Task: estimate the DFT-PBEsol result for AuPd2CuSn2 [P3m1, #156] (remark: without LO-TO splitting).
Answer: ω_max(Γ) 179 1/cm

Q: What does PET-OMat-S (machine-learned potential) give for TiRhP [Pnma]?
A: The B0 is 202 GPa.

Task: estimate the DFT-HSE06 result for anatase TiO2 [I41/amd].
Answer: average volume per atom 11 A^3/atom
Measurements on it find a volume of 11.35 Å³/atom (298 K, diffraction).

Task: estimate the PET-MAD-S 1.6 (machine-learned potential) result for BaPbSeTe [R3m, #160].
Answer: arithmetic mean of the Voigt and Reuss shear moduli 20.68 GPa, Young's modulus (Voigt–Reuss–Hill average) 52.62 GPa, elastic modulus C11 64.41 GPa, elastic modulus C12 22.07 GPa, elastic modulus C13 29.54 GPa and elastic modulus C33 55.22 GPa

Task: estimate the DFT (LDA) result for P2O2Te [I4/mmm] (remark: doubtful: it includes the strain energy of another functional's geometry).
Answer: E_f -0.5 eV atom⁻¹

Q: What does SevenNet-0 (machine-learned potential) give for La2P [I4/mmm, #139]?
A: The average volume per atom is 28 A^3/atom.

Q: What does DFT-PBEsol give for Sc5Co4Pb [P4/mmm, #123]?
A: The mass per unit volume is 6.733 g/cm^3, the mean NN distance is 2.698 angstrom, the a-axis length is 3.078 angstrom, the lattice constant c is 17.39 angstrom and the average of the 12 shortest interatomic distances from the Pb site is 3.247 angstrom.

Q: What does DFT (LDA) give for cubic MoC [Fm-3m, #225]?
A: The E_f is 0.0 eV atom⁻¹.
Experimentally, MoC (phase not stated) has a formation enthalpy of -2 kcal/mol (298 K).

Task: estimate the DFT (LDA) result for NiSi2 [Fm-3m].
Answer: average volume per atom 13 A^3/atom
Measurements on NiSi2 (Fm-3m) find a volume of 13.17 Å³/atom (diffraction).

Task: estimate the SevenNet-0 (machine-learned potential) result for CoBiO [R-3m].
Answer: average volume per atom 18 A^3/atom

Task: estimate the DFT-PBEsol result for Pd6NiAu [P4/mmm, #123] ((001)-layered antiferromagnetic order) (remark: doubtful).
Answer: magnetic moment per atom 0.0 μB/atom

Q: What does MACE-MPA-0+D3(BJ) (machine-learned potential) give for K2MnS2 [Ibam] (-0.75% uniaxial strain along [100])?
A: The elastic strain energy is 0.095 meV per atom and the axial stress under uniaxial loading (tensile positive) is -0.151 GPa.

Q: What does DFT-r2SCAN give for Ag2Zn5Al [Pbam, #55]?
A: The N(E) within ~0.4 eV of EF is 0.264 states/eV per atom and the energy relative to the I4/mmm phase is -2.29 meV per atom.

Q: What does HSEsol give for C2H7NS [Cc]?
A: The computed direct band gap is 4.819 eV.

Q: What does DFT-r2SCAN give for TaGe [P63/mmc, #194]?
A: The average volume per atom is 22 A^3/atom.

Task: estimate the DFT-r2SCAN result for Mn2CoPd9 [I4/mmm, #139] (I4/mmm ordering, 56% unlike pairs) (remark: doubtful: it includes the strain energy of another functional's geometry).
Answer: ΔE relative to the P4/mmm configuration -3.210 meV per atom